{"formula": "MgZnO₂", "sg": "P3m1, trigonal", "xc": "GW (G0W0@PBE)", "calculated E_g (direct) [eV]": 3.452, "lab value": "MgZnO2 (alloy, P63mc): band gap 4.5 eV (film)"}
{"formula": "Bi₆Te₅Se", "sg": "P3m1, trigonal", "case": "-3% biaxial strain parallel to (0001)", "xc": "PBE+D3(BJ)", "volume [Å^3/atom]": 32.0}
{"formula": "Cr₂AlNbSe₆", "sg": "R3, rhombohedral", "xc": "DFT (PBE)", "remark": "doubtful: it includes the strain energy of another functional's geometry", "E_f [eV/atom]": -0.59}
{"formula": "Ca₂TiMnO₆", "sg": "P4/mmm, tetragonal", "xc": "DFT (PBEsol)", "remark": "not the ground state", "E_f [eV/atom]": -2.75}
{"formula": "theta-Al2O3", "sg": "C2/m", "case": "-1.6% uniaxial strain along [010]", "xc": "PET-OMat-S (machine-learned potential)", "elastic strain energy [meV atom⁻¹]": 2.802, "uniaxial stress (+ tensile, − compressive) [GPa]": -5.792}
{"formula": "Zn₂BiBr", "sg": "R3m, rhombohedral", "xc": "PBE+D3(BJ)", "volume [Å^3/atom]": 30.4}
{"formula": "TaNb2VC2", "sg": "Cm", "case": "+3.6% uniaxial strain along [100]", "xc": "r2SCAN meta-GGA", "volume [Å^3/atom]": 13.5}
{"formula": "TiV₂", "sg": "Fd3̄m, cubic", "case": "using the HfV₂ cell parameters", "xc": "TPSS", "magnetic moment [μB per atom]": 0.46}
{"formula": "Ti₂NbTa₂C₅", "sg": "R3m, rhombohedral", "xc": "r2SCAN meta-GGA", "cell parameter a [Å]": 3.128, "unit-cell edge length c [Å]": 38.24, "density [g/cc]": 9.387, "mean nearest-neighbour (NN) spacing [Å]": 2.203, "minimum first-shell coordination distance d_min of C [Å]": 2.184, "first-shell C bond distance (max.) [Å]": 2.239}
{"formula": "L12 LuAl₃", "sg": "Pm3̄m, cubic", "xc": "DFT (PBE)", "directionally averaged bare plasma frequency [eV]": 6.050, "ρ × λ (directional average) [10⁻¹⁶ Ω m²]": 12.52, "Poisson's ratio (Voigt–Reuss–Hill average)": 0.186, "longitudinal sound velocity v_l (polycrystalline) [km s⁻¹]": 5.335, "polycrystalline shear wave velocity [km s⁻¹]": 3.314, "elastic Debye temperature θ_D [K]": 411.9}
{"formula": "SbNbTe₄", "sg": "Imma, orthorhombic", "xc": "DFT (PBEsol)", "E_f [eV/atom]": -0.20}
{"formula": "Ga₂NP", "sg": "P3m1, trigonal", "xc": "DFT (PBE)", "E_f [eV/atom]": -0.17}
{"formula": "double perovskite barium iron molybdenum oxide", "xc": "r2SCAN meta-GGA", "magnetic moment [μB per atom]": 0.40, "lab value": "saturation moment per atom 0.39 μB (powder, 5 K, SQUID magnetometry at 5 T)"}
{"formula": "lithium bismuthate", "sg": "R3̄c, rhombohedral", "case": "+2% (0001) biaxial strain, out-of-plane dimension fixed", "xc": "PBE0@PBE", "calculated E_g (direct) [eV]": 1.990, "lab value": "unstrained LiBiO3 (Pccn): optical gap 1.8 eV (diffuse reflectance)"}
{"formula": "InGaSe₂", "sg": "P3̄m1, trigonal", "case": "-2.4% biaxial strain parallel to (0001)", "xc": "PBE+D3(BJ)", "reciprocal of the direction-averaged inverse hole effective mass [m0]": 0.233, "elastic strain energy [meV atom⁻¹]": 9.513, "average in-plane normal stress (+ tensile, − compressive) [GPa]": -2.388}
{"formula": "Al4ZrC4", "sg": "P-3m1", "xc": "SevenNet-0 (machine-learned potential)", "volume [Å^3/atom]": 12.0}
{"formula": "GdScTe₂", "sg": "R3̄m, rhombohedral", "case": "+0.8% uniaxial deformation along [11̄00]", "xc": "r2SCAN meta-GGA", "remark": "doubtful", "average DOS within approximately ±0.2 eV of the Fermi level [states/eV per atom]": 0.664, "degree of spin polarisation around E_F [%]": -15.06}
{"formula": "AuCu2I3", "sg": "P3m1", "case": "+2.4% uniaxial strain along [11-20]", "xc": "GLLB-SC", "calculated E_g (direct) [eV]": 1.389}
{"formula": "rutile tungsten(IV) oxide", "xc": "DFT (PBEsol)", "remark": "doubtful", "density [g/cc]": 10.86, "cell parameter a [Å]": 4.965, "⟨d_NN⟩ (W site, 6-fold coordination) [Å]": 2.018, "lab value": "WO2 (P21/c): density 11.05 g/cm³"}
{"formula": "IrNi₃Si₄", "sg": "R3, rhombohedral", "xc": "optB88-vdW", "remark": "doubtful: it includes the strain energy of another functional's geometry", "E_f [eV/atom]": -0.34}
{"formula": "Hf3S5Se", "case": "sheet", "xc": "HSE06@PBE", "IP [eV]": 6.52}
{"formula": "ScSb3Te6", "case": "sheet", "xc": "BLYP", "remark": "doubtful", "IP [eV]": 4.85}
{"formula": "PdNi₃", "sg": "Cmmm, orthorhombic", "case": "+0.5% uniaxial deformation along [001]", "xc": "DFT (PBE)", "magnetic moment [μB per atom]": 0.59, "lab value": "unstrained Ni0.75Pd0.25 (alloy, Fm-3m): saturation moment per atom 0.59 μB"}
{"formula": "TiMo₂SiC₄", "sg": "P3m1, trigonal", "case": "P3m1 chemical order, 10% hetero-pairs", "xc": "DFT (PBEsol)", "average DOS within approximately ±0.4 eV of the Fermi level [states/eV per atom]": 0.468, "E − E(P3m1 order, 20% unlike pairs) [meV atom⁻¹]": 27.50}